InNbO4 in Cmmm by LDA → calculated band-gap energy 2.07 eV
MgSnO3 in P21/m, +3% biaxial strain in the (001) plane by optB88-vdW → calculated band-gap energy 1.48 eV; vs lab value: MgSnO3 (phase not stated): optical gap = 3.38 eV (film, direct allowed, spray-deposited from 1:1 Mg:Sn solution, annealed at 500 C, Tauc plot)
CsRb₂NbSe₃Te in Cm, uniaxial ε_[010] = +3%, ε_⊥ = 0 by HISS → calculated band-gap energy 2.92 eV
KMgBi in P4/nmm, P = 4 GPa by GGA-PBEsol → calculated band-gap energy 0.86 eV; vs lab value: KMgBi (P4/nmm) at ambient pressure: band gap = 0.02 eV (single crystal, 5.2 K, scanning tunnelling spectroscopy)
K₂PdF₆ (potassium hexafluoropalladate(IV)) in P3̄m1 by vdW-DF2 → calculated band-gap energy 1.74 eV
CuZrSe₂ in P3̄m1 by GGA-PBEsol → calculated band-gap energy 0.00 eV
ordered AlP₀.₅As₀.₅ in P3m1, in the Ga₂PAs lattice by r2SCAN+SOC → calculated band-gap energy 1.88 eV
Ir₅Rh in P4/mmm by r²SCAN → calculated band-gap energy 0.00 eV
ordered Ga₂Se₀.₅Te₂.₅ in R3̄m by HSE06 → calculated band-gap energy 0.00 eV
SbNS2F6 in C2/m, at 1 GPa by r2SCAN+rVV10 → calculated band-gap energy 2.63 eV
Ta₂Ni in Fmmm by HSE06 → calculated band-gap energy 0.00 eV; vs lab value: Ta2Ni (C16, I4/mcm): band gap = 0 eV (a metal, no gap)
Ca₂AgAs in Fm3̄m by HSE03 (remark: doubtful: the k-points may have missed a band edge, or a crossing of bands) → calculated band-gap energy 0.30 eV
WNbS4 in P-6m2 by TASK → calculated band-gap energy 0.00 eV
La₂CuSi in Pmmm by r²SCAN → calculated band-gap energy 0.00 eV
MgCdO2 in Pmmn by vdW-DF-C09 → calculated band-gap energy 1.06 eV
MgScAuCu in F4̄3m, in the MgScIrCu lattice by BEEF-vdW → calculated band-gap energy 0.00 eV
BaSrPdAl in R3m by HSE06 → calculated band-gap energy 0.00 eV
ordered In₀.₇₅Al₀.₂₅P in R3m, in the In₃AlAs₄ lattice by HSE06 → calculated band-gap energy 1.17 eV; vs lab value: In0.75Al0.25P (alloy, P63mc): band gap = 2.05 eV (nanostructure, 300 K, cathodoluminescence)
Rb₂K₂Au₄SeS₃ in Imm2 by HSE06 → calculated band-gap energy 2.87 eV
PdB4 in R-3m by HISS+SOC → calculated band-gap energy 0.00 eV
HfTe₂ (hafnium ditelluride) in P6₃mc, P = 4.5 GPa by LDA (VWN) → calculated band-gap energy 0.00 eV
scheelite-type yttrium orthovanadate, uniaxial ε_[001] = +2%, ε_⊥ = 0 by PBE0 → calculated band-gap energy 5.16 eV; vs lab value: unstrained YVO4 (zircon, I41/amd): band gap = 3.8 eV (single crystal, optical absorption and reflectance)
Ca₃Ga₂O₆ in I4/mmm, P = 6 GPa by DD-r2SCANH → calculated band-gap energy 4.83 eV
SrAg2Se2 in I4/mmm by HSE06 → calculated band-gap energy 1.23 eV
SnPtO₄ in I4₁md by DSH → calculated band-gap energy 3.47 eV
CsPbI₃ (cesium lead iodide) in Cmcm by r²SCAN → calculated band-gap energy 2.77 eV
CdSnGeZnS₄ in Pm by HSE06 → calculated band-gap energy 1.33 eV
HfSnPtSe6 in R3, +2.4% biaxial strain in the (0001) plane by HSEsol → calculated band-gap energy 0.91 eV
CuZn₂Ga in P4/mmm by HISS → calculated band-gap energy 0.00 eV
Mg₂Ge₂P₃Sb in C2 by PBEsol+D3 → calculated band-gap energy 0.96 eV
Ca₂AuSi in Fm3̄m by r2SCAN+SOC → calculated band-gap energy 0.00 eV
Ag₂HgSnS₄ in I4̄2m, under uniaxial strain of +0.5% in the [001] direction by HISS → calculated band-gap energy 1.55 eV; vs lab value: unstrained Ag2HgSnS4 (wurtzite-stannite, Pmn21): band gap = 1.32 eV